crystal & symmetry & system & theory & calculated band gap [eV] & experimental value \\
\hline
AuYSrSe$_{3}$ & P2$_{1}$/m, no. 11 & - & SOGGA11 & 0.66 & - \\
ZnHgMg$_{2}$Se$_{4}$ & I$\bar{4}$2m, no. 121 & (100)-oriented surface, 5.9 Å film & DFT (PBEsol) & 0.98 & - \\
FeSn & Cmmm & - & r2SCAN meta-GGA & 0.00 & FeSn (P6/mmm): band gap 0 eV (metallic, no gap) \\
CsRbPdH2 & Cmcm & - & HSE06 hybrid DFT & 1.88 & - \\